First-principles data

Q: What does HISS give for the Ti2BN (001) surface in Cmcm (9.0-Å-thick slab)?
A: The computed VBM–CBM gap is 0.00 eV.

Q: What does HISS give for the BiLuO4 (001) surface in P2/c (8.1-Å-thick slab)?
A: The computed minimum vertical band gap is 3.196 eV.

Task: estimate the DFT-PBEsol result for niobium substituting for tantalum in PtTa2 in I4/mcm (1-in-16 replacement).
Answer: substitutional energy 0.03 eV

Q: What does DFT-PBEsol give for a neutral vacancy on the carbon sublattice in K2CO3 in P21/c (24-atom supercell, referenced to the pure elements)?
A: The defect formation enthalpy ΔH_f is 6.68 eV.

Task: estimate the PBEsol+D3(BJ) result for the AgAu (001) surface in Pmma (20.0-Å-thick slab).
Answer: D(E) averaged from about 0.2 eV below to about 0.2 eV above E_F 0.289 states/eV per atom

Task: estimate the DFT-r2SCAN result for a neutral vacancy on the copper sublattice in CdCu2Ca5 in I4/mcm (calculated in a cell of 32 atoms).
Answer: displacement d_max of the most displaced host atom 0.159 Å

Q: What does DFT (LDA) give for a (010) film of Ce2Ru2Al (about 10 Å thick, with Lu for the outermost Ce) (remark: doubtful: the cells may differ in a second way, such as a distortion that only some of them made, so their differences needn't come from the stated change)?
A: The D(E) averaged from about 0.2 eV below to about 0.2 eV above E_F is 1.048 states/eV per atom.

Q: What does r²SCAN+D3(BJ) give for a neutral vacancy on the strontium sublattice (6-fold site) in Sr4Te3 in R-3m (calculated in a cell of 28 atoms) (remark: doubtful: the moment doesn't fit the electron count, so bands are partly filled on this k-mesh)?
A: The computed energy gap between occupied and unoccupied states is 0.000 eV.

Task: estimate the r²SCAN+SOC result for the ZnPtCe (001) surface in Pnma (4.0-Å-thick slab) (remark: doubtful: it includes the strain energy of another functional's geometry).
Answer: surface energy 1.23 J/m^2

In the lab, InTe (tetragonal TlSe-type, I4/mcm) shows a band gap of 0.4 eV (77 K, scanning tunnelling spectroscopy).
Q: What does r²SCAN+D3(BJ) give for InTe in R-3m?
A: The computed minimum vertical band gap is 0.696 eV.

Q: What does DFT-PBEsol give for Ag6Au2Mn in C2/m (remark: without LO-TO splitting)?
A: The ω_max(Γ) is 179 cm-1.

Q: What does DFT-HSE06 give for the Pb3MgS2Se2 (10-10) surface in R-3m (5.9-Å-thick slab)?
A: The computed minimum vertical band gap is 1.530 eV.

Q: What does DFT-HSE06 give for the PtY5S4 (100) surface in I4/mmm (5.9-Å-thick slab) (remark: doubtful: it includes the strain energy of another functional's geometry)?
A: The surface energy is 1.14 J/m^2.

Task: estimate the DFT-r2SCAN result for a neutral vacancy on the zinc sublattice (site 2 of 2) in Zn3Sc2Si in Fmmm (calculated in a cell of 36 atoms).
Answer: average displacement of first-nearest-neighbor atoms away from the defect site -0.076 Å and displacement d_max of the most displaced host atom 0.265 Å

Task: estimate the rMS-RPBEl result for Cu2PS4 in I-42m.
Answer: computed VBM–CBM gap 0.00 eV

Task: estimate the r²SCAN+D3(BJ)-ATM result for the In2Zn2O5 (11-20) surface in R3m (3.4-Å-thick slab).
Answer: ionization energy 5.88 eV